calcite-type SrCO3 (R-3c), -1.5% uniaxial strain along [1-100] by GGA-PBEsol → CBM effective mass 0.73 m_e
rock salt AgCl, under an applied pressure of 1 GPa by GGA-PBE → CBM effective mass 0.27 m_e [experiment: AgCl (Fm-3m) at ambient pressure: electron mass 0.3988 m_e (cyclotron resonance)]
Sc2InGaO6 (R3), +1.5% biaxial strain in the (0001) plane by r²SCAN+rVV10 → CBM effective mass 0.43 m_e
BeGeP₄SnZn (I4̄, no. 82), [001], [110] shear strain component = +2.25% by GGA-PBEsol → CBM effective mass 0.47 m_e